Computed values

CoSnF₆ in I4/m, no. 87, spins alternating (110) planes | GW (G₀W₀@HSE06) (remark: doubtful: the cells may differ in a second way, such as a distortion that only some of them made, so their differences needn't come from the stated change) | computed band gap: 5.6 eV
Nb₆WFe in Amm2, no. 38 | HSE | computed band gap: 0.0 eV
PuGe in Pnma, +1.5% biaxial strain in the (100) plane, other dimensions held | HSE12 | computed band gap: 0.0 eV
Pb₄SnS₃Se₂ in I4/mmm, no. 139, +2% uniaxial strain along [110] | HSE | computed band gap: 0.5 eV
Ca2PbBr6 in P-31m | HSE06+D3 | computed band gap: 4.6 eV
Y₃RuZn₃Ge₂ in P-62m, no. 189 | GGA-PBEsol | computed band gap: 0.0 eV
In₄Al₂N₅Sb in P3m1, no. 156 | HSE12 | computed band gap: 0.0 eV
Li₂HgGeS₂Se₂ in Fmm2, no. 42, on the lattice of Li2HgSiS2Se2 | HSE | computed band gap: 2.2 eV
Al₃Mo₂Cu in P4/mmm, no. 123, -1% biaxial strain in the (001) plane | r²SCAN | computed band gap: 0.0 eV
Pb₄GaTaO₈ in Cmmm, no. 65, at 4 GPa | mBJ | computed band gap: 2.7 eV
UPt₂Si₂ in I4/mmm, no. 139 | HSE | computed band gap: 0.0 eV [experimental value: UPt2Si2 (P4/nmm): band gap = 0 eV (a metal, no gap)]
C₆H₁₄N₈NiO₂ in P2₁/c, no. 14, at 4 GPa | HSE | computed band gap: 2.9 eV